Formula; Space group; Case; Method; Remark; Highest optical phonon frequency at Γ [cm⁻¹]; measured
platinum telluride (PtTe); #166; under biaxial strain of -1.6% in the (0001) plane; HSE06+D3(BJ); without LO-TO splitting; 202; PtTe (R-3m): highest zone-centre phonon 185.1 cm⁻¹ (film, Raman)
gallium aluminum phosphide (GaAl3P4); #156; using the GaAl3As4 cell parameters; PBEsol; without LO-TO splitting; 404; -
ZrGeSb; P4/nmm; +1% uniaxial strain along [001]; HISS; without LO-TO splitting; 219; -
intermetallic Ag5Al; #123; ε_[100] = -1.5%, uniaxial; HSE06; without LO-TO splitting; 234; -
MgTe; R3m; at 1.5 GPa; r2SCAN; without LO-TO splitting; 284; -
magnesium zinc tin arsenide (MgZnSn2As4); #82; -; PBEsol; without LO-TO splitting; 302; -
Sr3BN3; #123; -; PET-MAD-S 1.6 (machine-learned potential); without LO-TO splitting; 1654; -
BiPS2I2; #6; -; r2SCAN+D3(BJ); without LO-TO splitting; 438; -
Sc2AlN3; I4/mmm; +2.25% uniaxial strain along [001], other dimensions held; HSE06; without LO-TO splitting; 713; -
InSbO3; #160; -; r2SCAN; without LO-TO splitting; 686; -
YPdP; P63/mmc; +3% biaxial strain in the (0001) plane; vdW-DF2; without LO-TO splitting; 220; -
intermetallic TaRhCo; #194; -; MACE-MPA-0 (machine-learned potential); without LO-TO splitting; 234; -
CuAu-type copper indium disulfide; -; under biaxial strain of -1% in the (001) plane; LDA; without LO-TO splitting; 323; unstrained CuInS2 (I-42d): highest zone-centre phonon 328 cm⁻¹ (infrared spectroscopy)
vulcanite CuTe; Pmmn; -; HSE06+D3(BJ); without LO-TO splitting; 220; -
hafnium copper phosphide (HfCuP); #187; -; HISS+SOC; without LO-TO splitting; 417; -
GePTe3; #148; +3% equibiaxial strain in (0001), other strain components zero; rVV10; without LO-TO splitting; 262; -
rhodium nickel antimonide (RhNiSb); #129; -; PBEsol; without LO-TO splitting; 258; -
Ca3SiO5 (C3S); #215; -; r2SCAN; without LO-TO splitting; 935; -
zirconium niobium tantalum germanide (ZrNbTa2Ge2); #99; -; PBEsol; without LO-TO splitting; 265; -
In5P4Sb; #8; ε_[100] = +3%, uniaxial; PET-OMAD-S+D3(BJ) (machine-learned potential); without LO-TO splitting; 328; -
Sn2Ge5C; #160; -; PBEsol; without LO-TO splitting; 510; -
intermetallic YIr; #194; -; HSE03; "doubtful: it relaxed to a cell whose proportions differ from the given one's by over 8%; without LO-TO splitting"; 195; -
cesium scandium telluride (CsScTe2); #194; -; HSE06; without LO-TO splitting; 248; -
SrAg2Se2; I4/mmm; -; PBEsol; without LO-TO splitting; 170; -
intermetallic Y6Co4NiPd; #139; -; PBEsol; without LO-TO splitting; 201; -
calcium platinum gold phosphide (Ca2PtAuP2); #187; under biaxial strain of +1.5% in the (001) plane; r2SCAN; without LO-TO splitting; 305; -
intermetallic CoNi5; #65; -; PBEsol; without LO-TO splitting; 299; -
SrPdCu4; P-6m2; -; PBEsol; without LO-TO splitting; 249; -
Ge4SSeTe2; #160; pressure: 3 GPa; PBEsol; without LO-TO splitting; 230; -
cesium strontium cadmium chloride (Cs2SrCdCl6); #225; under biaxial strain of +1.6% in the (110) plane; r2SCAN; without LO-TO splitting; 276; -
SnSb2S2Te2; #160; ε_[1-100] = +0.8%, uniaxial; rVV10; without LO-TO splitting; 220; -
yttrium aluminum boride (YAlB); #63; -; PBEsol; without LO-TO splitting; 618; -